First-principles data

Calculations on the (021) facet of ErPdGa₂ (#63) with r²SCAN yield a work function φ of 3.6 eV.
With BEEF-vdW, on RPBE's structures, we obtain for the (210) surface of MnCoP (Pnma) an O adsorption energy (BEEF-vdW) of 0.05 eV.
With r²SCAN, we obtain for Zr2CN (R-3m) a mass per unit volume of 6.87 g cm⁻³, a decomposition energy ΔEd (compound minus competing phases) of 32 meV per atom, a crystal binding energy relative to isolated atoms of 7.45 eV atom⁻¹ and an electronic density of states at the Fermi level N(EF) of 0.25 per eV per atom.
With r²SCAN, we obtain for LaCuW₂O₈ (#2) an elongation of the equilibrium morphology of 1.158, an equilibrium morphology flatness of 1.02, a largest {hkl} Wulff area fraction of 28 %, a ⟨γ⟩_Wulff of 0.54 J/m², a formation energy of a 5-nanometer particle of -2.405 eV atom⁻¹ and a sphericity of the Wulff shape of 0.87.
With r²SCAN, we obtain for silver dissolved at low concentration in Zr₅TiN₆ (#12) a N-site substitutional solution enthalpy of Ag of 5.30 eV, a solution energy of Ag on the N site at saturation of 5.30 eV and an Ag_N defect relaxation volume ΔV_rel of 16.3 Å3.
Calculations on sulvanite-type Cu₃NbS₄ with B3LYP yield a calculated Eg (direct) of 3.49 eV, a bandgap calculated with spin–orbit coupling (SOC) of 3.02 eV, a mass per unit volume of 3.73 g cm⁻³ and a decomposition energy ΔEd (compound minus competing phases) of -112 meV per atom.
Calculations on Cr₈Hf₇MoF₄₈ (#139) with r2SCAN+U (remark: the magnetic order is undecided) yield a net magnetic moment μ of 0.0 μ_B/atom.
With r²SCAN, we obtain for Gd3Ni2Ga9 (Immm) a bulk modulus K of 91 GPa.
Calculations on NaSbTe₂ (#166) with r2SCAN+rVV10 yield a bulk modulus K of 34 GPa.
Calculations on Ca₅Au₄ (#14) with r²SCAN yield a V/N of 26 Å3/atom. Experimentally, Ca5Au4 (P21/c) has a volume of 26.10 Å³/atom (diffraction).
With r2SCAN+rVV10, we obtain for Ge(TeO3)2 (P21/c) a mass per unit volume of 5.27 g cm⁻³, a decomposition energy ΔEd (compound minus competing phases) of 7 meV per atom and a crystal binding energy relative to isolated atoms of 4.28 eV atom⁻¹.
With r2SCAN, from the Fermi surface, we obtain for eta2-CuAl a ⟨ħω_p⟩ of 6.71 eV.
With r²SCAN, we obtain for 3R-CuRhO₂ a shear modulus μ of 49 GPa and a Young's modulus E of 134 GPa.
Calculations on CuFeO₃ (#2) with r2SCAN+U+rVV10 yield a maximum magnetic moment on an individual atom of 3.78 μB, a volume magnetization μ0M of 0.00 T and an energy change from FM to the most stable non-FM ordering of -65 meV per magnetic atom.
With r²SCAN, we obtain for a Si interstitial defect (Siᵢ) in FeNi₇ (#225) (remark: with the framework broken) a single-atom silicon binding energy in the host of -2.47 eV.
Calculations on a Ge-on-Sb substitution (GeSb) in ordered AlSb₀.₇₅As₀.₂₅ (#215) with the study of a defect (r2SCAN+rVV10, against HSE06's band edges) yield a defect formation energy at mid-gap under the most favorable growth conditions of 0.20 eV.
Calculations on Ba₁₆Hf₃Ti₁₂SiO₄₈ (#8) (treated as non-magnetic) with HSE yield a heat of formation of -3.2 eV atom⁻¹.
Calculations on the (010) facet of Fe₄AlGe (#12) with r²SCAN yield a work function φ of 4.5 eV.
Calculations on the (010) facet of Sc₂Hf₃N₄ (#12) with RPBE (remark: on (010), next to Hf and Sc) yield a dissociation barrier of adsorbed CO (RPBE) of 0.35 eV, a transition-state energy ETS for dissociative adsorption of CO with the RPBE functional of -2.771 eV and a final-state energy EFS for CO dissociation (adjacent fragments, RPBE) of -3.23 eV.
Calculations on Zr3SnO8 (P-1) with r²SCAN yield a mass per unit volume of 6.07 g cm⁻³, a decomposition energy ΔEd (compound minus competing phases) of 41 meV per atom and a crystal binding energy relative to isolated atoms of 6.82 eV atom⁻¹.
Calculations on the (101̄4) facet of ZrGa₈C₇ (#166) with r²SCAN yield a ΔE_ads of undissociated H₂ at the r²SCAN level of -0.10 eV.
With r2SCAN+rVV10, we obtain for AlI₃Cl₆ (#15) a heat of formation of -0.9 eV atom⁻¹.
Calculations on PbCl2-type ZrSb₂ with r²SCAN yield a heat of formation of -0.6 eV atom⁻¹.
Calculations on Sc₅Hf₅Ge₆ (#38) with r2SCAN+rVV10 yield a ⟨γ⟩_Wulff of 1.92 J/m², an equilibrium morphology flatness of 1.055, an elongation of the equilibrium morphology of 1.03, a sphericity of the Wulff shape of 0.96 and a formation energy of a 5-nanometer particle of -0.532 eV atom⁻¹.